DFT results

- LaCoC₂ in Amm2, orthorhombic: r2SCAN mean Bader basin volume (La) 19.4 Å³, mean Bader basin volume (Co) 13.0 Å³, mean Bader basin volume (C) 11.0 Å³
- RaMnSbF in P4/nmm, tetragonal: r²SCAN+rVV10 electrons per atom (filled shells, F 2p) 5.8, band centre from the valence band top (filled shells, F 2p) -5.61 eV
- IrGe in Pnma: r2SCAN (remark: metallic, and in good metals electrons carry most of the heat) electronic thermal conductivity by Wiedemann Franz at 300 K 21 W/(m K), bulk over shear modulus 2.72, longitudinal sound speed 4.43 km/s, transverse sound speed 2.20 km/s, mean sound speed 2.47 km/s, Debye temperature 294 K, minimum lattice thermal conductivity 0.79 W/(m K) [lab value: Debye temperature 160 K (polycrystal, calorimetric, T^3 term of normal-state low-temperature heat capacity)]
- cubic perovskite RbMgF₃ in Pm-3m, cubic: HSE06 calculated least direct gap 9.73 eV, calculated band gap with spin-orbit coupling 9.60 eV
- Zr3Ir7Si4 in C2/m: r2SCAN colour CIELAB (L*) 76, colour CIELAB (a*) 1, colour CIELAB (b*) 1, colour CIELAB (C*) 1
- Li2SrThCl8 in P2/m: r²SCAN + SOC valence spin splitting 0.00 meV, valence spin splitting coefficient α 0.00 eV Å, conduction spin splitting 0.00 meV, conduction spin splitting coefficient α 0.00 eV Å
- GdHIF in R-3m, rhombohedral: r²SCAN+rVV10 magnetic moment 0.00 μB/atom
- La₃Cu₂Si₄ in C2/m, monoclinic: r2SCAN shear modulus 61.6 GPa, Young's modulus 151 GPa, Poisson ratio 0.22, density 5.63 g/cm³, hydrostatic bulk modulus 90.3 GPa, universal anisotropy index 0.14
- MoBr₄ in Cmc2₁, orthorhombic: r²SCAN+U+rVV10 formation energy -0.61 eV/atom [lab value: MoBr4 (phase not stated): formation enthalpy -76.8 kcal/mol (298 K)]
- Fr2LiAlBi2 in Ibam: r²SCAN+rVV10 electrons per atom (filled shells, Al 3p) 1.9, electrons per atom (filled shells, Bi 6s) 1.7, band centre from the valence band top (filled shells, Bi 6s) -10.23 eV, electrons per atom (filled shells, Bi 6p) 4.2, band centre from the valence band top (filled shells, Bi 6p) -1.49 eV
- hexagonal Laves phase ZrAl₂: r2SCAN states at the Fermi level 0.30 per eV per atom
- C6H8MnN10O2 in Aea2: r²SCAN+rVV10 electrons per atom (filled shells, N 2p) 3.1, band centre from the valence band top (filled shells, N 2p) -5.24 eV, electrons per atom (filled shells, H 1s) 0.6, band centre from the valence band top (filled shells, H 1s) -6.62 eV